trigonal trimagnesium dibismuthide (11-20) surface, film thickness 4.7 Å
functional: r²SCAN
electron affinity: 3.37 eV

monoclinic Ga4AlAs5 [Cm], neutral Ga monovacancy (V_Ga) (site 1 of 4), 30-atom supercell, referenced to the pure elements
functional: GGA-PBE
formation energy: 3.40 eV

orthorhombic WMoSe4 [Pmmn]
functional: PBE+D3(BJ)
lattice constant a: 3.277 Å
lattice constant b: 12.74 Å
lattice constant c: 5.677 Å
density: 8.347 g/cm³
mean distance to the nearest neighbour: 2.529 Å
mean spacing of the layers: 6.369 Å

WSiC2 [P3m1], Cr substituting for W (site 1 of 2), 1 in 8
functional: GGA-PBEsol
lattice constant a: 3.085 Å
lattice constant c: 10.97 Å
mean distance from the doped site to its 4 nearest neighbours: 1.927 Å
change in volume per atom: -1.061 %

TiNb3Co8 [P-4m2], neutral Co vacancy (site 1 of 2), 24-atom cell
functional: GGA-PBEsol
mean outward shift of the defect site's first shell of neighbours: -0.098 Å
largest shift of a host atom: 0.156 Å

rutile tin(IV) oxide (001) surface, film thickness 8.0 Å
functional: PBE0@PBE
computed smallest direct gap: 2.955 eV
experiment: SnO2 (P42/mnm): band gap 3.6 eV (n-type)

CdHgZnSe3 [P3m1]
functional: PET-MAD-S 1.6 (machine-learned potential)
volume: 27.0 Å³/atom

orthorhombic GaAl3P4 [Pmn2_1], Sn atom occupying an Al lattice site (Sn_Al) (site 1 of 3), 8.33% Sn-doped
functional: r²SCAN
lattice constant a: 3.897 Å
lattice constant b: 15.68 Å
lattice constant c: 5.436 Å
mean distance from the doped site to its 4 nearest neighbours: 2.566 Å
change in volume per atom: 1.631 %

dhcp cobalt metal (10-10) surface, film thickness 4.3 Å
functional: GGA-PBE
net magnetic moment: 1.75 μB/atom

Janus PtSSe [P3m1], two-dimensional structure, 5 monolayers
functional: rev-vdW-DF2
density of states within about 0.2 eV of the Fermi level: 0.173 states/eV per atom

PdSe2 [Pa-3], (001) surface, 12.4 Å film
functional: WC
remark: doubtful
density of states within about 0.2 eV of the Fermi level: 0.494 states/eV per atom

rock-salt hafnium(IV) carbide (001) surface [Fm-3m], film thickness 4.6 Å
functional: GGA-PBEsol
remark: doubtful
density of states within about 0.2 eV of the Fermi level: 0.121 states/eV per atom

calcite-type aluminium orthoborate, zinc at the boron position, 1-in-8 replacement
functional: mBJ
net spin moment of the cell: 1 μB
largest spin moment on one atom: 0.228 μB

HfNbC2, thin film exposing the (11-20) face, slab thickness ca. 8 Å, Miller indices {110} in the underlying cubic lattice, V substitution at the outermost Nb positions
functional: GGA-PBE
work function: 3.81 eV

tetragonal CeGa2Al2 (100) surface [I4/mmm], film thickness 4.2 Å
functional: PET-OMat-S (machine-learned potential)
surface energy: 0.79 J/m2

wurtzite indium mononitride (11-20) surface [P6_3mc], film thickness 7.1 Å
functional: GGA-PBE
ionization energy: 5.35 eV

monoclinic hafnium zirconate (001) surface [P2_1/m], film thickness 21.4 Å
functional: SevenNet-l3i5 (machine-learned potential)
remark: doubtful: the cells may differ in a second way, such as a distortion that only some of them made, so their differences needn't come from the stated change
surface energy: 0.91 J/m2

MoGaAs [I4mm]
functional: PET-OMat-S (machine-learned potential)
bulk modulus: 143 GPa

ilmenite-type LiNbO3 [R-3], (10-11) surface, 17.3 Å film
functional: HSE06@PBE
computed band gap: 5.60 eV
experiment: bulk LiNbO3 (R3c): band gap 3.97 eV (optical absorption edge)

monoclinic Al6Ga2P7N [Cm]
functional: GGA-PBEsol
mean electron effective mass: 0.18 m_e

trigonal tin monocarbide (11-20) surface [P3m1], film thickness 5.4 Å
functional: LDA
computed band gap: 0.00 eV

RhNiAs [P4/nmm], (100) surface, 7.1 Å film
functional: LDA
computed band gap: 0.00 eV

cubic NaLi3Cl4 [Pm-3m]
functional: PET-MAD-S 1.6+D3(BJ) (machine-learned potential)
volume: 17.8 Å³/atom

CdCl2-type NiCl2 [R-3m], sheet, 3 layers
functional: LDA+U
largest spin moment on one atom: 1.658 μB